Computed values

With PBE, we obtain for Hf2CN (P4/mmm) (+3% biaxial strain in the (100) plane) a volume of 12.6 Å³ per atom.
With PBEsol, we obtain for B1 hafnium(III) nitride a volume of 11.3 Å³ per atom. Experimentally, HfN (Fm-3m) has a volume of 11.53 Å³/atom (diffraction).
With PBEsol+D3, we obtain for ordered In0.5Ga0.5Se (R3m) (+3% biaxial strain in the (0001) plane) a volume of 26.4 Å³ per atom.
With PBE, we obtain for La2PdSiO6 (P4/mmm) a volume of 12.3 Å³ per atom.
Calculations on Zr2TiSiO8 (Cmmm) (-1% uniaxial strain along [100]) with MACE-MPA-0 (machine-learned potential) yield a volume of 11.2 Å³ per atom.
Calculations on BaPbZr2O6 (Cmcm) with PBE yield a volume of 14.8 Å³ per atom.
With PBEsol, we obtain for InGa3Al4N8 (Cm) (+0.5% uniaxial strain along [001]) a volume of 11.4 Å³ per atom.
Calculations on ZrMoSiGe (Pmmm) (at 3 GPa) with PBEsol yield a volume of 15.9 Å³ per atom.
With PBEsol, we obtain for HfNbO4 (P-4m2) (+1.2% uniaxial strain along [001]) a volume of 10.6 Å³ per atom.
With LDA, we obtain for PbZnSSe (P3m1) (-1.5% uniaxial strain along [0001]) a volume of 22.7 Å³ per atom.
Calculations on VPdNi (Imm2) with PET-OMat-S (machine-learned potential) yield a volume of 13.0 Å³ per atom.
With MEAM (force field), we obtain for PtCu6 (R-3m) (at 5 GPa) a volume of 12.2 Å³ per atom.